Calculated properties

1. NiRuGe$_{4}$ in I4/mcm: r²SCAN DOS(E$_{F}$) 0.37 per eV per atom
2. AgTe$_{5}$ in Cm: r²SCAN+rVV10 free-carrier plasma frequency 2.12 eV, rms electron group velocity at E$_{F}$ 3.95 ×10⁵ m/s, interconnect figure of merit ρλ 46.5 ×10⁻¹⁶ Ω m², minimum unscreened plasma frequency 1.14 eV, maximum plasma frequency 2.98 eV, ρλ product along the best axis 24.8 ×10⁻¹⁶ Ω m²
3. HgP2 in R3m: r²SCAN+rVV10 bulk modulus divided by modulus of rigidity 1.94, v$_{l}$ 3.01 km s⁻¹, transverse acoustic velocity 1.66 km s⁻¹, average sound velocity 1.85 km s⁻¹, T$_{D}$ 195 K, minimum phonon thermal conductivity 0.44 W/(m·K)
4. La$_{8}$CoRu$_{2}$ in C2/m: r²SCAN DOS(E$_{F}$) 0.96 per eV per atom
5. EuAg in Pnma: r²SCAN unscreened Drude ħω_p 3.07 eV, lowest unscreened intraband plasma energy over electric-field directions 2.81 eV, ħω of the lowest plasmon 9.64 eV, localised surface plasmon Q factor (−ε$_{1}$/ε$_{2}$) for 633 nm light 0.62, solar energy absorption of an opaque layer 39 %, luminous transmittance of a 10 nm thick film 40 %
6. Ti$_{2}$WAl in P4/mmm: r²SCAN 3d-projected electron count per Ti site in the occupied bands 2.9, centroid of the occupied Ti 3d PDOS (E$_{F}$ = 0) -1.60 eV, 5d-projected electron count per W site in the occupied bands 5.1, centroid of the occupied W 5d PDOS (E$_{F}$ = 0) -1.82 eV, 3p-projected electron count per Al site in the occupied bands 2.5, centroid of the occupied Al 3p PDOS (E$_{F}$ = 0) -2.56 eV
7. C$_{14}$H$_{11}$GdN$_{2}$O$_{11}$ in P$\bar{1}$: r²SCAN+rVV10 average N Bader charge -1.31 e, average H Bader charge 0.45 e, average Gd Bader charge 2.28 e, average C Bader charge 0.66 e, average O Bader charge -1.26 e
8. BaMoO$_{4}$ in C2/m: r²SCAN average Ba Bader charge 1.69 e, average Mo Bader charge 2.67 e, average O Bader charge -1.09 e
9. Sc$_{5}$Sb$_{4}$Se in Immm: r²SCAN elastic stiffness constant C$_{11}$ 126 GPa, elastic stiffness constant C$_{12}$ 26.2 GPa, elastic stiffness constant C$_{13}$ 62.7 GPa, elastic stiffness constant C$_{22}$ 169 GPa, elastic stiffness constant C$_{23}$ 25.3 GPa, elastic stiffness constant C$_{33}$ 131 GPa
10. NiRhCu$_{2}$ in C2/m: r²SCAN + spin-orbit coupling MAE/V 0.64 MJ/m³, magnetic anisotropy ΔE 0.095 meV per magnetic atom, spin-only saturation magnetization μ₀M_s 0.19 T
11. BaSn2O2(OH)2 in P21/m: r²SCAN+rVV10 bulk modulus 29.8 GPa
12. Sr$_{2}$Au$_{6}$Sn$_{3}$ in P$\bar{6}$2m: r²SCAN Sr 4d PDOS at E$_{F}$ (states/eV/Sr atom) 0.40, Au 5d PDOS at E$_{F}$ (states/eV/Au atom) 0.098, Sn 5s PDOS at E$_{F}$ (states/eV/Sn atom) 0.050, Sn 5p PDOS at E$_{F}$ (states/eV/Sn atom) 0.58
13. ZrFe2Zn20 in Fd-3m: r²SCAN magnetization M 0.1 μB per atom
14. CrOSe in C2/m: r²SCAN elastic stiffness constant C$_{44}$ 49.3 GPa, elastic stiffness constant C$_{55}$ 58.1 GPa, elastic stiffness constant C$_{66}$ 26.6 GPa, elastic stiffness constant C$_{15}$ 12.6 GPa, elastic stiffness constant C$_{25}$ -2.7 GPa, elastic stiffness constant C$_{35}$ -30.2 GPa
15. Hf$_{2}$CuGe$_{2}$ in C2/m: r²SCAN reflectance at 450 nm 46 %, reflectance at 550 nm 49 %, reflectance at 633 nm 48 %, reflectance at 650 nm 49 %
16. C$_{14}$H$_{12}$CoN$_{8}$ in P$\bar{1}$: r²SCAN+rVV10 average volume per atom 10 Å³ per atom
17. Sc$_{5}$Ga$_{2}$Sn in I4/mcm: r²SCAN modulus of rigidity 47.6 GPa, Young modulus 118 GPa, Poisson ratio 0.24, D$_{calc}$ 4.63 g cm⁻³, bulk modulus 75.6 GPa, universal elastic anisotropy index 1.1
18. Sr$_{2}$NiRh$_{4}$Sn$_{3}$ in P$\bar{4}$m2: r²SCAN DOS(E$_{F}$) 0.54 per eV per atom
19. Pt$_{6}$CdSn in P4/mmm: r²SCAN 5p-projected electron count per Sn site in the occupied bands 2.5, centroid of the occupied Sn 5p PDOS (E$_{F}$ = 0) -5.18 eV
20. La2RuCu in Amm2: r²SCAN ratio of absorption cross-section to particle volume for a small sphere suspended in water at wavelengths of 400 to 700 nm 14 μm²/μm³, ratio of absorption cross-section to particle volume for a small sphere suspended in water at wavelengths of 700 to 1350 nm 3.8 μm²/μm³
21. La4Rh3Ge in Pmm2: r²SCAN calculated E$_{g}$ 0.0 eV
22. La$_{4}$Pd$_{2}$O in I4/mmm: r²SCAN ε″ (interband, 3 eV) 7.4, ε″ (interband, 5 eV) 6.4
23. Sr$_{3}$Al$_{2}$O$_{5}$Cl$_{2}$ in P2$_{1}$2$_{1}$2$_{1}$: r²SCAN average volume per atom 17 Å³ per atom; vs experiment: volume 17.43 Å³/atom (diffraction)
24. Ca$_{2}$MgPt$_{3}$ in R$\bar{3}$m: r²SCAN ε″ (interband, 3 eV) 9.0, ε″ (interband, 5 eV) 4.9
25. Au$_{3}$In$_{2}$Sn$_{2}$ in C2/m: r²SCAN CIELAB lightness 89, a* (CIELAB colour) 0.00, b* value -2, chroma (C*$_{ab}$) 2
26. LiCe$_{3}$Pa$_{3}$S$_{8}$ in R$\bar{3}$m: HSE calculated E$_{g}$ 0.0 eV
27. Gd(OH)$_{2}$I in P2$_{1}$/m: HSE calculated E$_{g}$ 3.8 eV
28. PaHIBr in R3m: r²SCAN+rVV10 electric field gradient V$_{zz}$ at H -0.43 ×10²¹ V/m², quadrupole asymmetry parameter for hydrogen 0.00, unsigned quadrupole coupling constant (QCC) of H 0.030 MHz, highest nuclear quadrupole resonance frequency of hydrogen 0.022 MHz, electric field gradient V$_{zz}$ at I 6.26 ×10²¹ V/m², quadrupole asymmetry parameter for iodine 0.00
29. KAgMnBr$_{6}$ in P312: r²SCAN+U+rVV10 average volume per atom 32 Å³ per atom
30. RaThAs$_{2}$ in R$\bar{3}$m: r²SCAN+rVV10 calculated SOC-corrected minimum direct gap 0.53 eV
31. LaPtIn4 in Cmcm: r²SCAN 5s-projected electron count per In site in the occupied bands 1.1, centroid of the occupied In 5s PDOS (E$_{F}$ = 0) -5.73 eV, 5p-projected electron count per In site in the occupied bands 2.0, centroid of the occupied In 5p PDOS (E$_{F}$ = 0) -3.23 eV
32. TaRu$_{6}$In$_{5}$ in Cmmm: r²SCAN elastic stiffness constant C$_{11}$ 332 GPa, elastic stiffness constant C$_{12}$ 116 GPa, elastic stiffness constant C$_{13}$ 146 GPa, elastic stiffness constant C$_{22}$ 328 GPa, elastic stiffness constant C$_{23}$ 141 GPa, elastic stiffness constant C$_{33}$ 295 GPa